Computed values

With DFT (PBE), we obtain for Te_I in hexagonal CsBa2PI2 in P-6m2, #187 (1 in 8) a total magnetic moment per cell of 1 μ_B and a largest local magnetic moment (spin contribution) of 0.169 μ_B. Calculations on a sheet of monoclinic Mo4Se5S3 in Cm, #8 (1 layer) with PET-MAD-S 1.6+D3(BJ) (machine-learned potential) yield a cleaving energy of 0.4 J m⁻². Calculations on the (110) face of L10 titanium monoaluminide (8.0 Å film) with r2SCAN meta-GGA yield a N(E) within ~0.2 eV of EF of 1.021 states/eV per atom. Calculations on cubic Y3ScCu4 in Im-3m, #229 with PET-OMAD-S (machine-learned potential) yield a formation energy per atom of -0.2 eV atom⁻¹. Calculations on the (111) face of cubic sodium monosulfide (7.5 Å film) with LAK yield a calculated direct gap Eg,dir of 2.946 eV. Calculations on Bi5SbTe9 in Cm with PET-MAD-S 1.6+D3(BJ) (machine-learned potential) yield an average volume per atom of 35 Å^3/atom. Experiment gives CaAl2Ge2 (P-3m1) a volume of 21.68 Å³/atom (293 K, diffraction). With PET-OMat-S (machine-learned potential), we obtain for trigonal CaAl2Ge2 in P-3m1, #164 an average volume per atom of 22 Å^3/atom. In the lab, MgCuAl2 (Cmcm) shows a volume of 16.55 Å³/atom (diffraction). With PET-OMat-S (machine-learned potential), we obtain for S phase (MgCuAl2) an average volume per atom of 17 Å^3/atom. Calculations on a neutral Sb-on-As antisite in Ga3PAsSb in P3m1 (24-atom cell, from the pure elements) with DFT-LDA yield a formation energy of 0.5 eV. When Si (Fd-3m) is measured, the volume is 20.02 Å³/atom (diffraction). With DFT-LDA, we obtain for tetragonal elemental silicon (Si) in P43212, #96 an average volume per atom of 18 Å^3/atom. With DFT (PBEsol), we obtain for Ag_Au in rhombohedral PdAu in R-3m, #166 (under +0.8% of biaxial strain in the (0001) plane ({111} on the underlying cubic axes), 1 in 16) (remark: doubtful) a ΔE_sub of -0.1 eV. Calculations on the (001) face of orthorhombic ZnSn2O5 in Cmcm, #63 (5.2 Å film) with PBE+D3 yield a calculated Eg of 0.0 eV.